When Nb₂Pb [No. 139] is calculated with r2SCAN (remark: without LO-TO splitting), the highest optical phonon frequency at Γ is 206 cm⁻¹. When CdSiBi₂ [No. 122] (+1% uniaxial strain along [100]) is calculated with r2SCAN, the calculated VBM–CBM gap is 0.0 eV. We ran PBEsol on Sn₂Si₂CGe₃ [No. 38] (at 6 GPa) and found that its average volume per atom is 20 A^3/atom. When CoMn₃Ni₄ [No. 123] (+0.8% uniaxial strain along [110]) is calculated with PBEsol (remark: not the ground state), the total magnetic moment per atom is 1.0 Bohr magnetons per atom. When Li₂RaGeSe₄ [No. 121] is calculated with PBEsol, the lowest zone-center optical phonon frequency (negative if imaginary) is 52.26 cm⁻¹, the mean electronic dielectric constant ε∞ is 5.886 and the long-wavelength refractive index n∞ averaged over polarisation directions is 2.426. We ran rigid-ion Morse (force field) on Mg₃Zn₃GeO₈ [No. 12] and found that its polycrystalline transverse sound velocity is 4.132 km/s and its Debye temperature from elastic constants is 636.1 K. When CaPtAgGe₂ [No. 119] is calculated with HSE06, the C33 is 144.8 GPa, the C44 is 34.25 GPa, the Poisson's ratio (Voigt–Reuss–Hill average) is 0.352, the longitudinal sound speed in the polycrystalline material is 4.009 km/s, the polycrystalline transverse sound velocity is 1.914 km/s and the Debye temperature from elastic constants is 237.8 K. We ran HSE06 on AlGa₃S₂Se₄ [No. 8] and found that its lowest zone-center optical phonon frequency (negative if imaginary) is 60.48 cm⁻¹. When MgScIrNi [F-43m] is calculated with PET-OMat-S (machine-learned potential), the longitudinal sound speed in the polycrystalline material is 4.705 km/s, the polycrystalline transverse sound velocity is 2.365 km/s and the Debye temperature from elastic constants is 316.4 K. We ran LDA on SnGeSi₄ [No. 156] and found that its average volume per atom is 22 A^3/atom. We ran PBEsol on Mg₃ZnSTe₃ [No. 25] and found that its low-frequency dielectric constant is 9. We ran PBEsol on BaPdGe₃ [No. 107] and found that its ρ × λ parallel to the c axis is 21.95 10⁻¹⁶ Ω m². When CuBS₂ [No. 122] (+1% uniaxial strain along [110], other dimensions held) is calculated with LDA, the calculated VBM–CBM gap is 1.6 eV. When CuBS2 (I-42d) is measured, the optical gap is 3.61 eV (at an unstated temperature, by diffuse reflectance, on a powder). We ran r2SCAN on LaNiGe [I41md] and found that its lowest zone-center optical phonon frequency (negative if imaginary) is 58.78 cm⁻¹. When ScGa₃Al₂ [No. 164] is calculated with HSE06, the D(E) averaged from about 0.2 eV below to about 0.2 eV above EF is 0.193 states/eV per atom. We ran SCAN on TiMnRhSn [F-43m] (on the lattice of TiMnRhGe) and found that its total magnetic moment per atom is 0.0 Bohr magnetons per atom. When ThCr2Si2-type LaCo₂P₂ is calculated with HSE06, the D(E) averaged from about 0.2 eV below to about 0.2 eV above EF is 0.442 states/eV per atom, the spin polarisation in the vicinity of the Fermi level is 7.28 % and the largest on-site spin moment is 0.947 μ_B. Measurements on LaCo2P2 (I4/mmm) find an ordered moment of 0.4 μB (tetragonal, for Co). When InSb (indium antimonide) [No. 63] (+3.6% biaxial strain in the (010) plane) is calculated with r2SCAN+D3(BJ), the calculated VBM–CBM gap is 0.0 eV. Experimentally, unstrained InSb (zincblende, F-43m) has a band gap of 0.18 eV (298 K). We ran PBEsol on TiAu₅ [No. 65] and found that its average volume per atom is 17 A^3/atom. When N (nitrogen) [No. 194] (+1.5% uniaxial strain along [11-20]) is calculated with LDA (remark: without LO-TO splitting), the highest optical phonon frequency at Γ is 2290 cm⁻¹. As measured, unstrained N2 (Pa-3) has a highest zone-centre phonon of 2328 cm⁻¹ (Raman). We ran PET-MAD-S 1.6 (machine-learned potential) on Ga₄AlN₄Sb [No. 44] and found that its formation enthalpy is -0.4 eV per atom. We ran HSEsol on ZnTe [F-43m] and found that its calculated Eg (direct) is 2.100 eV. In the lab, it shows a band gap of 2.26 eV (298 K). We ran PET-OMat-S (machine-learned potential) on Fe4CoSn [P4/mmm] and found that its maximum phonon frequency at Γ (simulation cell) is 284.6 cm⁻¹. When Nb₂GaAl₃ [No. 166] (at 6 GPa) is calculated with HSE06, the calculated VBM–CBM gap is 0.0 eV. We ran WC on Al₄N₂AsSb [No. 25] (remark: doubtful: it includes the strain energy of another functional's geometry) and found that its formation enthalpy is -0.5 eV per atom. We ran PET-OMAD-S (machine-learned potential) on Mo3IrAgAl3 [P3m1] and found that its lowest zone-center optical phonon frequency (negative if imaginary) is 72.36 cm⁻¹. When ThCr2Si2-type SrCo₂Si₂ is calculated with r2SCAN, the formation enthalpy is -0.5 eV per atom. We ran PBEsol on Ba₂In₂O₅ (barium indate) [No. 123] (remark: doubtful: the gap is so narrow that the bands may be inverted) and found that its hole effective mass mh* harmonically averaged over directions is 0.831 m0. We ran MACE-MPA-0 (machine-learned potential) on ZrIrGe [No. 189] and found that its Hill shear modulus is 86.18 GPa, its VRH Young's modulus is 225.9 GPa, its C11 is 320.8 GPa, its C12 is 160.4 GPa, its C13 is 148.6 GPa and its C33 is 248.8 GPa. When LiInS₂ (lithium thioindate) [No. 141] is calculated with PBEsol, the bulk modulus B is 54 GPa. When NaAuBaTeSe [No. 3] (-1.6% uniaxial strain along [010]) is calculated with r2SCAN, the lattice constant a is 7.755 angstrom, the b is 5.098 angstrom, the unit-cell parameter c is 8.650 angstrom, the density ρ is 5.689 g/cm^3, the mean nearest-neighbour distance is 2.754 angstrom and the shortest Na–neighbor distance in the first coordination shell is 3.021 angstrom. When CdZn4Se4Te [Imm2] (at 0.5 GPa) is calculated with HSE06 (remark: without LO-TO splitting), the highest optical phonon frequency at Γ is 231 cm⁻¹.